RbKH2 (R-3m), (11-20) surface, 6.2 Å film / HSE06+D3(BJ) / ionization energy: 3.9 eV
scotlandite (PbSO<sub>3</sub>), (010) slab, 8.0 Å film / PBE / ionization energy: 5.9 eV
BN, (110)-oriented film, about 8 Å thick, with Al for the outermost B / PBEsol / ionization energy: 2.8 eV
Sn<sub>2</sub>GeSeTe<sub>2</sub> (P3m1, trigonal), (11-20) slab, 4.3 Å film / PBEsol / ionization energy: 4.8 eV
GeSi3 (P2/m), (001) surface, 6.8 Å film, hydrogen-capped / PBE / ionization energy: 4.6 eV
hafnium sulfide (HfS<sub>3</sub>), 2D form / RPBE / ionization energy: 5.9 eV
NbS<sub>2</sub>Cl<sub>2</sub> (C2/m, monoclinic), 2D form, 2 layers / r2SCAN / ionization energy: 5.8 eV
zinc-blende ZnSe (F-43m, cubic), (110) slab, 6.1 Å film / PBE / ionization energy: 5.7 eV; vs expt.: ionisation energy = 6.82 eV ((110) face, photothreshold)
BiSb<sub>3</sub>SeTe<sub>5</sub> (Cm, monoclinic), 2D form, 3 layers / PBE+D3(BJ) (remark: doubtful) / ionization energy: 4.5 eV
yttrium scandium indium nitride (YScInN<sub>3</sub>) (P3m1, trigonal), (11-20) slab, 6.7 Å film / PBE / ionization energy: 3.8 eV
ordered Si<sub>0.5</sub>Ge<sub>0.5</sub> (R-3m, rhombohedral), (11-20) slab, 7.9 Å film, hydrogen-capped / LDA / ionization energy: 4.7 eV
RbSO₂F (001) (P2₁/m, No. 11), 20.4 Å thick film / r2SCAN+rVV10 / ionization energy: 6.6 eV
β-Sn<sub>3</sub>N<sub>4</sub> (P6<sub>3</sub>/m, hexagonal), (0001) slab, 5.2 Å film / HSE06@PBE / ionization energy: 6.5 eV; vs expt.: Sn3N4 (Fd-3m): ionisation energy = 5.9 eV (film)
ordered InTe<sub>0.5</sub>Se<sub>0.5</sub> (P6<sub>3</sub>mc, hexagonal), 2D form, 3 layers / r2SCAN (remark: doubtful) / ionization energy: 5.1 eV
bismuth tantalum oxide (BiTaO<sub>4</sub>) (I4<sub>1</sub>/amd, tetragonal), (110) slab, 7.9 Å film / PBEsol / ionization energy: 7.4 eV
ordered Hf<sub>0.5</sub>Ti<sub>0.5</sub>O<sub>2</sub> (P2/c, monoclinic), (001) slab, 10.2 Å film / PBE / ionization energy: 6.1 eV
magnesium manganese sulfide (MgMnS<sub>2</sub>) (Cm, monoclinic), (010) slab, 5.5 Å film / HSE06 (remark: not the ground state) / ionization energy: 5.5 eV
alpha-quartz SiO<sub>2</sub>, (0001) slab, 12.7 Å film / RPBE+D3 / ionization energy: 8.2 eV; vs expt.: SiO2 (amorphous): ionisation energy = 9.4 eV
Zn<sub>4</sub>S<sub>2</sub>SeTe (Cm, monoclinic), (010) slab, 4.0 Å film / LDA / ionization energy: 5.9 eV
monoclinic ZrO2 (P21/c), (010) surface, 7.9 Å film / PBE0@PBE / ionization energy: 5.3 eV
lead tin sulfide (PbSnS<sub>2</sub>) (Amm2, orthorhombic), (010) slab, 6.1 Å film / r2SCAN / ionization energy: 4.9 eV
zinc tin nitride (ZnSnN<sub>2</sub>) (Pca2<sub>1</sub>, orthorhombic), (100) slab, 8.9 Å film / r2SCAN / ionization energy: 5.2 eV
Pb<sub>2</sub>MgSeTe<sub>2</sub> (I4mm, tetragonal), (110) slab, 9.4 Å film / HSE06@PBE / ionization energy: 4.8 eV
lithium gallium oxide (LiGaO<sub>2</sub>) (I4<sub>1</sub>/amd, tetragonal), (001) slab, 8.5 Å film / LDA / ionization energy: 5.9 eV